DFT results

Formula & Symmetry & System & Theory & Remark & Result & lab value \\
\hline
zirconium molybdate (ZrMo$_2$O$_8$) & P$\bar{3}$m1, #164 & +2% [11$\bar{2}$0] uniaxial strain, lateral dimensions fixed & r2SCAN+rVV10 & doubtful & harmonic mean of the directional hole effective masses 3.207 m_0 & - \\
γ-gallium selenide & - & uniaxial strain ∥ [11$\bar{2}$0]: +0.5% & r2SCANh & - & calculated E$_g$ 1.93 eV & unstrained GaSe (R3m): band gap = 2.1 eV (Photoluminescence) \\